## manganese phosphorus trisulfide [C2/m], +2.4% isotropic strain within the (001) plane
rev-vdW-DF2 results
largest spin moment on one atom: 4.198 μB
energy relative to the unstrained cell: 8.682 meV/atom
mean in-plane stress, positive in tension: 2.921 GPa
observed: unstrained MnPS3 (monoclinic layered, antiferromagnetic, C2/m): ordered moment = 4.43 μB (for Mn, neutron powder diffraction)

## Al3InGaN5 [R3m]
r2SCAN+rVV10 results
calculated band gap: 3.12 eV

## IrCoNi2Al4 [Pmmm]
PET-OMat-S (machine-learned potential) results
shear modulus (Hill average): 75.70 GPa
Young's modulus (Hill average): 198.4 GPa

## ScGe2SbTe5 [P3m1], +1.5% isotropic strain within the (0001) plane
DFT (LDA) results
calculated smallest direct gap: 0.424 eV

## molybdenum [Im-3m]
DFT-r2SCAN results
lattice constant a: 3.153 Å
density: 10.16 g/cm³
mean distance to the nearest neighbour: 2.731 Å
shortest distance from Mo to its first shell of neighbours: 2.731 Å
longest distance from Mo to its first shell of neighbours: 2.731 Å
observed: a = 3.14 Å (bcc, 293 K), density = 10.22 g/cm³ (bcc, 293 K)

## Hg3AsSe4I, 2D sheet, in-plane εxx = εyy = +0.5%
HSE06@PBE results
remark: doubtful
electron affinity: 3.53 eV

## platinum dioxide, 2D sheet
DFT-r2SCAN results
lattice constant a: 3.124 Å
mean distance to the nearest neighbour: 2.036 Å
height between the outermost atoms: 1.891 Å

## Sr2CaTi3O9 [P4/mmm], under 4.5 GPa
LAK results
electron effective mass: 0.61 m_e

## tsumoite (bismuth monotelluride)
PBE+D3 results
shear modulus (Hill average): 23.73 GPa
Young's modulus (Hill average): 58.46 GPa
elastic constant C11: 78.23 GPa
elastic constant C12: 19.84 GPa
elastic constant C13: 24.12 GPa
elastic constant C33: 44.17 GPa

## PdSnSe [P2_13]
RPBE results
calculated band gap: 0.00 eV

## InGaTe2 [P4/mmm]
DFT-r2SCAN results
density of states within about 0.2 eV of the Fermi level: 0.430 states/eV per atom
mean Fermi velocity: 7.888 10⁵ m/s

## CSi3 [P-4m2], under 3 GPa
DFT-PBE results
lowest optical phonon at the zone centre (negative if imaginary): 183.7 cm⁻¹

## Mg2ZnO3 [I4/mmm], ε_[100] = -1.6%, uniaxial
DFT (LDA) results
volume: 9.1 Å³/atom

## Te2V2O9 [Fdd2], +3% isotropic strain within the (001) plane
DFT-r2SCAN results
remark: doubtful
hole mass (harmonic mean over directions): 2.622 m_e

## NbSiC2 [P3m1], +2.4% isotropic strain within the (11-20) plane
DFT-r2SCAN results
volume: 12.7 Å³/atom

## HfZrN [Cmmm], -1.6% isotropic strain within the (100) plane
r2SCAN+rVV10 results
remark: doubtful: it includes the strain energy of another functional's geometry
energy relative to the unstrained cell: 20.42 meV/atom

## SnSi3C2Ge2 [Pm], +1.6% isotropic strain within the (010) plane
DFT-r2SCAN results
density of states within about 0.2 eV of the Fermi level: 0.048 states/eV per atom
energy relative to the unstrained cell: 7.216 meV/atom
mean in-plane stress, positive in tension: 4.309 GPa

## HfTiNb2N4 [P2/m]
DFT-PBEsol results
formation energy: -1.60 eV/atom

## TlKAs2F12 [P-1]
DFT-PBEsol results
electron effective mass: 0.91 m_e

## GeC3 [Imm2]
DFT-PBEsol results
density of states within about 0.2 eV of the Fermi level: 0.014 states/eV per atom

## MnFeCo [I4mm], ε_[100] = +2%, uniaxial
DFT-PBEsol results
density: 8.468 g/cm³
mean distance to the nearest neighbour: 2.420 Å
shortest distance from Co to its first shell of neighbours: 2.413 Å
longest distance from Co to its first shell of neighbours: 2.436 Å
mean transverse strain: -0.813 %

## TiNbAlC [P-3m1], ε_[0001] = +3.6%, uniaxial
DFT-PBE results
volume: 14.7 Å³/atom

## Hf3Mo3CN5 [P3m1], fixed Ti3Mo3CN5 cell
DFT-PBE results
mean distance to the nearest neighbour: 2.133 Å
mean distance from the Hf site to its 6 nearest neighbours: 2.164 Å

## Cs2Ni3P2I2 [Fmm2], at 0.5 GPa
WC results
calculated smallest direct gap: 1.352 eV

## tetratantalum hafnium pentacarbide [R-3m], +0.5% isotropic strain within the (0001) plane
DFT-PBEsol results
calculated band gap: 0.00 eV

## Mg6ZnO7 [R-3m], (0001)-plane biaxial strain: +2.4%, cell clamped out of plane
DFT-PBE results
electron effective mass: 0.38 m_e

## lanthanum titanium trioxide [P3m1]
DFT-PBE results
density of states within about 0.2 eV of the Fermi level: 0.474 states/eV per atom
spin polarisation near the Fermi level: 96.75 %
largest spin moment on one atom: 0.867 μB
observed: LaTiO3 (orthorhombic, Pnma): ordered moment = 0.46 μB (for Ti)

## Ni2GeSi [Pmm2], +2% biaxial strain in the (001) plane, other dimensions held
DFT-PBEsol results
density of states within about 0.2 eV of the Fermi level: 0.325 states/eV per atom
mean Fermi velocity: 5.672 10⁵ m/s
mean in-plane stress, positive in tension: 6.524 GPa

## ordered Hf0.75Zr0.25O2 [C2/m], -1% isotropic strain within the (001) plane
PET-OMAD-S+D3(BJ) (machine-learned potential) results
volume: 12.2 Å³/atom

## Sr2ZrTiO6 [Pmm2]
DFT-r2SCAN results
formation energy: -3.49 eV/atom

## TaWCo6 [P-6m2], +2% isotropic strain within the (10-10) plane
MACE-MPA-0 (machine-learned potential) results
volume: 12.2 Å³/atom

## TlCr3F10 [Fm-3m]
DFT-r2SCAN results
magnetic moment: 0.64 μB/atom